Simulation summary

1. aluminum phosphate (AlPO4) (space group P2_1, monoclinic): DFT-LDA mean atomic volume 14 A^3/atom; vs experiment: AlPO4 (P3121): volume 12.86 Å³/atom (diffraction)
2. VSiGe (space group P3_112, trigonal): PET-OMat-S (machine-learned potential) mean atomic volume 14 A^3/atom
3. Si5Se6 (space group C2/m): DFT (PBEsol) mean atomic volume 20 A^3/atom
4. Sn3ZrS3Se5 (space group Cm, monoclinic): rev-vdW-DF2 mean atomic volume 25 A^3/atom
5. CuTaVO6 (space group P1, triclinic): DFT (PBEsol) (remark: not the ground state) mean atomic volume 12 A^3/atom
6. HfBi (space group P6_3/mmc, hexagonal): rVV10 mean atomic volume 27 A^3/atom
7. Ba2AgLiTe2F2 (space group P-4m2, tetragonal): SevenNet-l3i5 (machine-learned potential) mean atomic volume 26 A^3/atom
8. ZrTi7N4 (space group Amm2, orthorhombic), +2.4% axial strain in the [100] direction: PET-OMat-S (machine-learned potential) mean atomic volume 13 A^3/atom
9. C5FeO5 (space group C2/c): PET-OMAD-S+D3(BJ) (machine-learned potential) mean atomic volume 15 A^3/atom; vs experiment: volume 16.01 Å³/atom (diffraction)
10. AgAuCdO2 (space group C2/c, monoclinic): SevenNet-0 (machine-learned potential) mean atomic volume 19 A^3/atom
11. Pb4Sn3S6Se (space group Cm), at 2 GPa: r2SCAN meta-GGA mean atomic volume 25 A^3/atom
12. YbFeIn2 (space group Cmcm): DFT (PBEsol) mean atomic volume 21 A^3/atom
13. KMn2Br7 (space group Cmmm): HSE06 hybrid DFT (remark: not the ground state) mean atomic volume 34 A^3/atom
14. W2V2STe7 (space group P3m1, trigonal), (0001)-plane biaxial strain: -2%: r2SCAN+rVV10 mean atomic volume 24 A^3/atom
15. W2Ru5Ir (space group Amm2, orthorhombic): vdW-DF3-opt2 mean atomic volume 14 A^3/atom
16. Co3AgAu2Sb6 (space group R-3): PET-OMat-S (machine-learned potential) mean atomic volume 20 A^3/atom
17. B1 uranium antimonide: HSE06 hybrid DFT mean atomic volume 33 A^3/atom; vs experiment: volume 29.45 Å³/atom (diffraction)
18. Lu2C2N4O (space group C2/c, monoclinic): MACE-MPA-0 (machine-learned potential) mean atomic volume 12 A^3/atom
19. CrAsSe (space group Pca2_1, orthorhombic), parallel spins: r2SCAN meta-GGA mean atomic volume 19 A^3/atom
20. ScFeGe (space group I4/mmm, tetragonal), ↑↓↑↓ spin stacking of (001) planes: DFT (PBEsol) mean atomic volume 16 A^3/atom
21. LaIn2BiSe4 (space group P2/m), +2.4% biaxial strain in the (010) plane: DFT (PBEsol) mean atomic volume 30 A^3/atom
22. InZnVF6 (space group P312, trigonal), ↑↓↑↓ spin stacking of (10-11) planes: r2SCAN meta-GGA mean atomic volume 16 A^3/atom
23. copper molybdate (CuMoO4) (space group C2/c, monoclinic): r2SCAN meta-GGA mean atomic volume 12 A^3/atom; vs experiment: CuMoO4 (P-1): volume 11.13 Å³/atom (diffraction)
24. CCl3F3Ge (space group C2/m): PET-MAD-S 1.6+D3(BJ) (machine-learned potential) mean atomic volume 21 A^3/atom
25. PtSSe (space group R-3m, rhombohedral), R-3m ordering, 38% unlike pairs: r2SCAN+D3(BJ) mean atomic volume 20 A^3/atom
26. Fe3GaZn2 (space group P4/mmm): DFT (PBEsol) mean atomic volume 12 A^3/atom
27. Hf4ZrC4 (space group I4/m, tetragonal): DFT (PBEsol) mean atomic volume 14 A^3/atom
28. C2H6N10S2 (space group P-1, triclinic), at 4.5 GPa: r2SCAN+D3(BJ)-ATM mean atomic volume 9 A^3/atom
29. In3AlGaP2As3 (space group Pm, monoclinic), -2.4% axial strain in the [001] direction: r2SCAN meta-GGA mean atomic volume 25 A^3/atom
30. PdHg6 (space group R-3m, rhombohedral): PET-OMat-S (machine-learned potential) mean atomic volume 31 A^3/atom
31. PbLaFeSnO6 (space group Pc, monoclinic): PET-OMat-S (machine-learned potential) (remark: not the ground state) mean atomic volume 13 A^3/atom
32. WMoO6 (space group P4/nmm, tetragonal): r2SCAN meta-GGA mean atomic volume 14 A^3/atom